First-principles data

Task: estimate the GGA-PBE result for Ta5N6 [P6_3/mcm] (uniaxial strain ε = +1% along [11-20]).
Answer: unit-cell parameter a 5.221 Å, unit-cell parameter c 10.43 Å, theoretical density 13.26 g/cm^3, mean nearest-neighbour (NN) spacing 2.154 Å, shortest N nearest-neighbour distance 2.138 Å and first-shell N bond distance (max.) 2.213 Å
When unstrained Ta5N6 (P63/mcm) is measured, a = 5.176, c = 10.353 Å (diffraction).

Task: estimate the LDA result for Li3SbO4 [P-43m].
Answer: cell volume per atom 18 Å3/atom
In experiments on Li3SbO4 (P2/c), the volume is 9.49 Å³/atom (293 K, diffraction).